First-principles data

MnTiVO4 [#91]; r2SCAN+U; calculated density: 4.57 g/cm3; decomposition energy (negative if stable): -10 meV/atom
ReRuSiP [#26]; DFT (r2SCAN); K_0: 234 GPa
BeF2 [I4132]; hybrid DFT (HSE06); calculated energy band gap: 9.94 eV
Rb2PbZnF6 [#225]; hybrid DFT (HSE06); V/N: 17.8 Å³ per atom
ZrBr [#156]; r2SCAN+rVV10 (remark: the magnetic order is undecided); largest atomic magnetic moment: 0.09 Bohr magnetons; J_s: 0.02 T; magnitude of the spin polarization at the Fermi level: 24 %; magnetic energy difference ΔE = E_other − E_FM (lowest-energy other order): 3 meV per magnetic atom
GdMg5Cu2 [#71]; DFT (PBE); largest atomic magnetic moment: 7.01 Bohr magnetons; J_s: 0.00 T; magnitude of the spin polarization at the Fermi level: 0.0 %; magnetic energy difference ΔE = E_other − E_FM (lowest-energy other order): -6 meV per magnetic atom
Na3CuTe2 [#72]; hybrid DFT (HSE06); calculated energy band gap: 2.00 eV
delafossite AgFeO2 [#166]; hybrid DFT (HSE06); V/N: 12.5 Å³ per atom [lab value: volume = 12.39 Å³/atom (diffraction)]
LaFe3Ni2 [#191]; DFT (r2SCAN); largest atomic magnetic moment: 2.85 Bohr magnetons; J_s: 1.10 T; magnitude of the spin polarization at the Fermi level: 65 %; magnetic energy difference ΔE = E_other − E_FM (lowest-energy other order): 21 meV per magnetic atom
NdTcB2O8 [#14], ISPIN = 1; r2SCAN+rVV10; E_form: -2.46 eV/atom
Sr2CoIrO6 [#225]; DFT (r2SCAN); E_form: -1.96 eV/atom
Ga2Se5 [#87]; DFT (PBE); V/N: 26.5 Å³ per atom
LiThFeH5 [#115]; DFT (r2SCAN); calculated density: 6.37 g/cm3; decomposition energy (negative if stable): 55 meV/atom; cohesive energy: 3.39 eV/atom
ThAuIn [#186]; DFT (r2SCAN); V/N: 26.8 Å³ per atom
PdBi2 [#139], compare: structure; RPBE against the same structure; ΔE (RPBE) relative to the lower-lying structure in the trial report: 52 meV/atom
vacancy-ordered double perovskite Tl2ZrCl6 [#225]; HSEsol; E_form: -1.63 eV/atom
YO [#166]; DFT (PBE); E_form: -2.87 eV/atom
Li4CaEuPb2 [#123]; DFT (r2SCAN); magnetic moment per atom: 0.00 μB/atom
CsK2AuO2 [#58]; hybrid DFT (HSE06); calculated minimum vertical gap between the valence and conduction bands: 2.97 eV
La5CuCd4 [#123]; DFT (r2SCAN); magnetic moment per atom: 0.06 μB/atom
La3Au3PbSn2 [#186]; DFT (r2SCAN); magnetic moment per atom: 0.00 μB/atom
SbCl5 [#194]; HSEsol; E_form: -0.73 eV/atom
K2AgCuF6 [P21/c]; DFT (r2SCAN); calculated density: 4.15 g/cm3; cohesive energy: 3.62 eV/atom
Mn2Fe2Co5Sn [#166]; DFT (PBE); magnetic moment per atom: 1.90 μB/atom